gillespite I (BaFeSi4O10)
functional: r2SCAN+D3
remark: D3 may have made this false
elastic modulus C33: 96.5 GPa
elastic modulus C44: 20.1 GPa
elastic modulus C66: 46.3 GPa

gamma-Ni31Si12
functional: DFT-PBE
magnetic moment per atom: 0.00 μB/atom

Ag5SbS4 (Cmc21)
functional: HSEsol
unit-cell edge length a: 7.693 Å
b-axis lattice constant: 12.287 Å
c-axis length: 8.662 Å
experiment: a = 7.84, b = 12.47, c = 8.54 Å (diffraction, on the paper's own axes)

BaTi5O11 (No. 14), on the r2SCAN+D4 structure
functional: DFT-r2SCAN
remark: of the electrons alone, at long wavelengths
optical refractive index: 2.33
optical anisotropy Δn: 0.0711

wurtzite BeO
functional: r2SCAN+rVV10
remark: the highest of several in any direction
LO phonon frequency at Γ: 1117 cm⁻¹
experiment: zone-centre LO phonon 1095 cm⁻¹ (wurtzite (bromellite), A1)

pyrite-type RuS2
functional: B3LYP
formation enthalpy: -0.69 eV per atom
experiment: formation enthalpy -47 kcal/mol (298 K)

rock-salt TiN (No. 225)
functional: BEEF-vdW
bulk modulus K: 274 GPa
experiment: bulk modulus 277 GPa

K2CuGa3Se6 (No. 15)
functional: PBE+D3
calculated energy gap: 1.25 eV

CsCl-type YAg
functional: DFT-PBEsol
formation enthalpy: -0.35 eV per atom
experiment: formation enthalpy -53.6 kJ/mol

Tb4GaSbS9 (Aea2), on the r2SCAN structure
functional: r2SCAN with independent particles and HSE06's gap, where absorption reaches 1 per μm
remark: 4f levels left out
calculated optical band gap: 3.19 eV
experiment: band gap 2.44 eV (orthorhombic)

In2Te3 (No. 44)
functional: r2SCAN+D4
cell volume per atom: 36.5 Å³ per atom
experiment: In2Te3 (F-43m): volume 35.18 Å³/atom (diffraction)

Gd2O3 (No. 206)
functional: vdW-DF2
cell volume per atom: 16.8 Å³ per atom
experiment: volume 15.70 Å³/atom (diffraction)

WAl4 (No. 8)
functional: revPBE+D3
magnetic moment per atom: 0.00 μB/atom

Cs2ZnSn3Se8 (No. 19)
functional: vdW-DF-cx
formation enthalpy: -0.66 eV per atom

CaCu5-type LaNi5 (No. 191)
functional: HSE06+D3
unit-cell edge length a: 4.818 Å
c-axis length: 4.063 Å
experiment: a = 5.013, c = 3.986 Å (CaCu5 type, 298 K, X-ray diffraction)

scheelite-type CaMoO4 (I41/a)
functional: SCAN
remark: without LO-TO splitting
highest Γ-point phonon frequency: 897 cm⁻¹
experiment: highest zone-centre phonon 877 cm⁻¹ (Raman spectroscopy)

cubic perovskite BaIrO3
functional: DFT (LDA)
spin magnetic moment of Ir: 0.00 μB

pyrite-type MnTe2
functional: PET-OMATPES (a learned potential that was trained on r2SCAN), at its own relaxed structure and not DFT's
formation enthalpy: -0.45 eV per atom
experiment: formation enthalpy -30 kcal/mol (298 K)

hexagonal Laves phase LaOs2
functional: optB88-vdW
cell volume per atom: 19.4 Å³ per atom
experiment: LaOs2 (Fd-3m): volume 19.29 Å³/atom (diffraction)

BiMg2VO6 (No. 62)
functional: r2SCANh
formation enthalpy: -2.48 eV per atom

KBO2 (R-3c)
functional: PET-OMat (a learned potential that was trained on PBE), at its own relaxed structure and not DFT's
formation enthalpy: -2.30 eV per atom
experiment: formation enthalpy -981.6 kJ/mol (298.15 K)

rock-salt CaS (Fm-3m)
functional: OFR2
formation enthalpy: -2.29 eV per atom
experiment: formation enthalpy -480 kJ/mol (298 K)

Ru2TiSi (Fm-3m)
functional: BLYP
cell volume per atom: 14.0 Å³ per atom

Tl2S (R3)
functional: BEEF-vdW
formation enthalpy: -0.40 eV per atom
experiment: Tl2S (R-3): formation enthalpy -97.1 kJ/mol (298 K)

CsYCdSe3 (No. 63)
functional: r2SCAN0
formation enthalpy: -1.71 eV per atom

zinc-blende HgSe (F-43m)
functional: r2SCAN, corrected for spin-orbit coupling
formation enthalpy: -0.27 eV per atom
experiment: formation enthalpy -10.4 kcal/mol (298 K)

cotunnite-type PbBr2 (No. 62)
functional: DFT-PBE
formation enthalpy: -0.94 eV per atom
experiment: formation enthalpy -278.7 kJ/mol, or -0.9628 eV/atom (orthorhombic, 298 K)

half-Heusler MnNiSb (F-43m)
functional: DFT (LDA)
cell volume per atom: 15.9 Å³ per atom
experiment: volume 17.16 Å³/atom (diffraction)

Tl2O (No. 166)
functional: rVV10
cell volume per atom: 24.0 Å³ per atom
experiment: volume 22.51 Å³/atom (diffraction)

zinc-blende AlAs (F-43m)
functional: DFT (LDA)
remark: without LO-TO splitting
highest Γ-point phonon frequency: 358 cm⁻¹
experiment: highest zone-centre phonon 363 cm⁻¹ (zinc blende, Raman)

Pb4Ga4GeS12 (No. 114)
functional: AM05
unit-cell edge length a: 12.788 Å
c-axis length: 6.151 Å
experiment: a = 12.673, c = 6.128 Å (tetragonal)

B2 CoAl
functional: DFT-r2SCAN
magnetic moment per atom: 0.06 μB/atom